Simulation summary

NbRu2Zn (space group No. 123) was studied in DFT-r2SCAN, where its interband contribution to ε2 at 0.5 eV equals 41, its interband contribution to ε2 at 0.75 eV equals 38, its interband contribution to ε2 at 1 eV equals 22, its interband contribution to ε2 at 1.25 eV equals 14, its interband contribution to ε2 at 1.5 eV equals 13 and its interband contribution to ε2 at 2 eV equals 29.
ZrN (space group No. 194) was studied in DFT-r2SCAN, where its wavelength of the dip in reflectivity equals 450 nm and its minimum reflectance of the dip equals 30 %.
Within DFT-HSE06, Rb2TcI6 (space group No. 225) is found to have a computed min. direct gap of 1.69 eV.
ScZr2FeCu2Al3 (space group No. 38) was studied in DFT-r2SCAN, where its cell volume per atom equals 16.5 Å³/atom.
Within DFT-r2SCAN, ScTiZnAl (space group No. 119) is found to have a scandium 3d density of states at the Fermi energy per eV per scandium atom of 0.46, a titanium 3d density of states at the Fermi energy per eV per titanium atom of 0.62, a zinc 3d density of states at the Fermi energy per eV per zinc atom of 0.009 and an aluminum 3p density of states at the Fermi energy per eV per aluminum atom of 0.18.
Within DFT-r2SCAN, Sr2Pt6GeAs (space group No. 12) is found to have a Re(ε) at 633 nm of -0.01 and an imaginary part of the dielectric constant at a wavelength of 633 nm of 19.
CaPdIn4 (space group No. 63) was studied in DFT-r2SCAN, where its cell volume per atom equals 23.6 Å³/atom.
Al (space group No. 139) was studied in DFT-r2SCAN, where its cell volume per atom equals 16.4 Å³/atom. In the lab, Al (Fm-3m) shows a volume of 16.60 Å³/atom (diffraction).
Within r2SCAN+rVV10, C12H17NOZn (space group No. 2) is found to have a G-modulus of 5.4 GPa, a Young's modulus E of 14.0 GPa, a lateral contraction ratio ν of 0.29, a density of 1.53 g cm⁻³, a bulk modulus (K) of 10.8 GPa and a universal anisotropy factor AU of 1.4.
NaLi2VS4 (space group No. 121) was studied in r2SCAN shifted to the HSE06 gap, where its computed energy difference ΔE (absorption onset minus band gap) equals 0.29 eV, its direct-transition absorption onset at α = 10 × 10⁴ cm⁻¹ equals 2.79 eV, its absorption coefficient at 589 nm from direct transitions equals 0.00 per μm and its theoretical maximum power conversion efficiency of a 0.5 μm thick solar cell from direct absorption equals 7.7 %.
Within DFT-r2SCAN, Ti4Rh2Zn3 (space group No. 12) is found to have a titanium 3d density of states at the Fermi energy per eV per titanium atom of 0.86, a rhodium 4d density of states at the Fermi energy per eV per rhodium atom of 0.33 and a zinc 3d density of states at the Fermi energy per eV per zinc atom of 0.014.
Within DFT-r2SCAN, PdPt2B2 (space group No. 9) is found to have an incompressibility of 231 GPa.